| compound | space group | method | average volume per atom [Å³/atom] | observed |
|---|---|---|---|---|
| Co2Nb2Ti3 | No. 12 | DFT-r2SCAN | 15.4 | - |
| Sr3Rh2Ga9 | Immm | DFT-r2SCAN | 20.3 | - |
| AmCrSrBaO6 | No. 15 | r2SCAN+U | 13.7 | - |
| SrCaPo2 | R-3m | r2SCAN+rVV10 | 36.9 | - |
| ScAlCl6 | C2 | r2SCAN+rVV10 | 23.9 | - |
| KPuO5As | No. 15 | r2SCAN+U | 16.3 | - |
| C12H14CaN4O8 | C2/c | r2SCAN+rVV10 | 10.2 | - |
| GaZn2NaCl6 | No. 15 | r2SCAN+rVV10 | 25.6 | - |
| PdCa3Ba | No. 8 | DFT-r2SCAN | 40.0 | - |
| LaNaTe2O8 | No. 82 | DFT-r2SCAN | 14.1 | - |
| Cd3As2O8 | No. 2 | DFT-r2SCAN | 13.4 | Cd3As2O8 (P21/c): volume = 13.91 Å³/atom (diffraction) |
| In3HgIr | No. 221 | DFT-r2SCAN | 27.6 | - |